First-principles data

DFT (r2SCAN) predicts that Ti12Zn5MgO30 [Pm] has a volume of 11.4 Å³/atom.
DFT (r2SCAN) gives Al11ZnAgCa3Te20 [P1] a volume of 32.0 Å³/atom.
DFT (r2SCAN) predicts that Zn4KP3 [Cmcm] has a volume of 19.0 Å³/atom. In experiments on Zn4KP3 (R-3m), the volume is 20.19 Å³/atom (200 K, diffraction).
DFT (r2SCAN) predicts that InSc8Se6S6 [Pm] has a volume of 23.2 Å³/atom.
r2SCANh gives WNb7IrTi7La8O48 [P1] a volume of 12.5 Å³/atom.
hybrid DFT (HSE06) predicts that Mg3B2N4 [P4_2/nnm] has a volume of 14.8 Å³/atom.
DFT (r2SCAN) gives RuTcV4 [Cmmm] a volume of 13.3 Å³/atom.
r2SCANh gives Sn6Ga17SbO40 [P1] a volume of 11.8 Å³/atom.
DFT (r2SCAN) gives AlGaSeS [P6_3mc] a volume of 24.1 Å³/atom.
DFT (r2SCAN) predicts that tetragonal AlPt3 [P4/mbm] has a volume of 14.8 Å³/atom.
DFT (r2SCAN) predicts that Zr2Ni5Rh [Amm2] has a volume of 13.3 Å³/atom.
r2SCAN+rVV10 gives Cs2Rb6H3O [R-3m] a volume of 43.5 Å³/atom.
DFT (r2SCAN) predicts that Hf3O8C [I-42m] has a volume of 10.0 Å³/atom.
r2SCAN+rVV10 gives CaHgF4 [P4/mmm] a volume of 13.7 Å³/atom.
DFT (r2SCAN) predicts that Ca3(AsO4)2 (tricalcium arsenate) [R-3c] has a volume of 13.2 Å³/atom.
DFT (r2SCAN) gives Al6Be2Os3Sc [P6/mmm] a volume of 14.1 Å³/atom.
DFT (r2SCAN) gives Ta6Yb4C9 [P2/m] a volume of 13.0 Å³/atom.
vdW-DF-cx predicts that Bi3LaS8 [Cm] has a volume of 23.7 Å³/atom.
DFT (PBEsol) gives GaTi4Ge3Sb3Te [P-4m2] a volume of 18.4 Å³/atom.
DFT (r2SCAN) predicts that W6GeSi [Pmma] has a volume of 15.2 Å³/atom.
r2SCAN+rVV10 predicts that Rb2Na2Bi2Si2O7(CO3)2 [C2] has a volume of 14.0 Å³/atom.
DFT (r2SCAN) predicts that UPrP2 [P4/mmm] has a volume of 25.0 Å³/atom.
r2SCAN+rVV10 gives In3TlAuCs [P4/nmm] a volume of 30.2 Å³/atom.
DFT (r2SCAN) gives Sr3Ge2 [P4/mbm] a volume of 32.3 Å³/atom.
r2SCANh gives Mo2KO5 [Immm] a volume of 14.0 Å³/atom.
DFT (r2SCAN) gives Mo3K2Se4 [Pm-3m] a volume of 25.8 Å³/atom.
r2SCAN+rVV10 gives Ir2CsSi2 [I4/mmm] a volume of 23.6 Å³/atom.
DFT (r2SCAN) gives ZnNiLa [P-62m] a volume of 19.7 Å³/atom.
DFT (r2SCAN) gives In2ZnGeN4 [Pc] a volume of 13.3 Å³/atom.
r2SCAN+rVV10 predicts that AlIn4Rh5 [C2/m] has a volume of 15.7 Å³/atom.
DFT (r2SCAN) predicts that Zr3Ta2Ga3C [P63/mcm] has a volume of 16.8 Å³/atom.
r2SCAN+U predicts that NiCrO7Se [P2_1] has a volume of 14.8 Å³/atom.